formula	space group	case	experiment	theory	remark	result
MoCl4	Immm	-	-	r²SCAN+rVV10	-	V/N 23 Å^3/atom
PtRhO4	No. 65	-	-	r2SCAN meta-GGA	-	V/N 11 Å^3/atom
Na2ZnH4	No. 31	-	-	HSE06 hybrid DFT	-	theoretical band gap 4.9 eV
BaNbF7	P21/m	-	-	r2SCAN meta-GGA	-	magnetic moment 0.0 Bohr magnetons per atom
Na2LiRu2P2	No. 139	-	-	r2SCAN meta-GGA	-	formation energy -0.5 eV atom⁻¹
Tl3Mo2Br9	No. 1	-	-	r²SCAN+rVV10	-	max. atomic moment 1.84 Bohr magnetons; saturation magnetic polarisation Js 0.00 T; energy of the lowest non-ferromagnetic order relative to the ferromagnetic state -168 meV per magnetic atom
CsIrO4	No. 15	-	-	r2SCAN meta-GGA	-	theoretical band gap 0.7 eV
Ca2Fe(CN)2	No. 12	-	-	r2SCAN meta-GGA	-	theoretical density 3.09 g/cc; decomposition energy ΔEd (compound minus competing phases) 161 meV per atom; atomization energy per atom 5.32 eV atom⁻¹; N(EF) 0.16 per eV per atom
KNiCl3	No. 140	-	-	r²SCAN+U+rVV10	-	max. atomic moment 1.64 Bohr magnetons; saturation magnetic polarisation Js 0.00 T; energy of the lowest non-ferromagnetic order relative to the ferromagnetic state -116 meV per magnetic atom
La(CN2)F	No. 63	-	-	HSE06 hybrid DFT	-	formation energy -1.8 eV atom⁻¹
BaPb3O3Cl2	No. 1	-	-	HSE06 hybrid DFT	-	magnetic moment 0.0 Bohr magnetons per atom
CuSeS8	No. 5	-	-	DFT (PBE)	-	V/N 38 Å^3/atom
Cu2ZnSnS4	No. 6	-	Cu2ZnSnS4 (I-4): volume = 20.02 Å³/atom (293 K, diffraction)	r2SCAN meta-GGA	-	V/N 19 Å^3/atom
K2FeH5	No. 12	-	-	HSE06 hybrid DFT	-	theoretical band gap 2.9 eV
CaIr3Ga2	No. 191	-	-	r2SCAN meta-GGA	-	formation energy -0.6 eV atom⁻¹
CuSi2P3	Cc	-	-	r2SCAN meta-GGA	-	V/N 18 Å^3/atom
CsLuI4	P2/c	-	-	HSEsol	-	theoretical band gap 4.2 eV
RbPrTe2	No. 166	-	-	DFT (PBE)	-	formation energy -1.4 eV atom⁻¹
KDy(SO4)2	No. 164	-	-	r2SCAN meta-GGA	4f moments left out	magnetic moment 0.0 Bohr magnetons per atom
SiH2F2	P-43m	-	-	HSE06 hybrid DFT	-	theoretical band gap 7.6 eV
Rb2MoS3	No. 63	-	-	r²SCAN+rVV10	-	theoretical band gap 0.5 eV
WReC	No. 194	-	-	r2SCAN meta-GGA	-	V/N 12 Å^3/atom
CaCdO2	R-3m	-	-	an optimally tuned hybrid (PBE-based)	-	tuned fraction of short-range exact exchange 22.6 %; WF spread Ω for the orbital used to tune the hybrid 1.60 Å²
Fe3RhPd2	No. 25	-	-	r2SCAN meta-GGA	-	theoretical density 9.80 g/cc; decomposition energy ΔEd (compound minus competing phases) 62 meV per atom; atomization energy per atom 4.72 eV atom⁻¹; N(EF) 0.56 per eV per atom
LiAlSeBr2	No. 20	gap: HSE06, wavelength: 589, thickness: 500	-	r²SCAN with independent particles and HSE06's gap, where absorption reaches 1 per μm	by direct transitions alone, 0.12 eV above the indirect gap	optical absorption edge taken at α = 1 μm⁻¹ 4.96 eV
SbAs2	No. 164	-	-	r2SCAN meta-GGA	-	theoretical density 5.86 g/cc; atomization energy per atom 2.74 eV atom⁻¹; N(EF) 0.11 per eV per atom
Cs2ThF6	No. 225	-	-	r2SCAN meta-GGA	-	theoretical density 4.67 g/cc; decomposition energy ΔEd (compound minus competing phases) 162 meV per atom; atomization energy per atom 5.10 eV atom⁻¹
Ba8LaFe	No. 164	-	-	DFT (PBEsol)	-	V/N 49 Å^3/atom
CuB2C8N8	C2/m	-	-	r²SCAN+rVV10	-	theoretical density 1.74 g/cc; decomposition energy ΔEd (compound minus competing phases) 633 meV per atom; atomization energy per atom 5.82 eV atom⁻¹
SnMoO4	P2/c	no spin	-	r2SCAN meta-GGA	-	formation energy -1.8 eV atom⁻¹
Li3AlB2C2	P3m1	-	-	r2SCAN meta-GGA	-	formation energy -0.3 eV atom⁻¹
YNiSi2	No. 71	-	-	r2SCAN meta-GGA	-	formation energy -0.8 eV atom⁻¹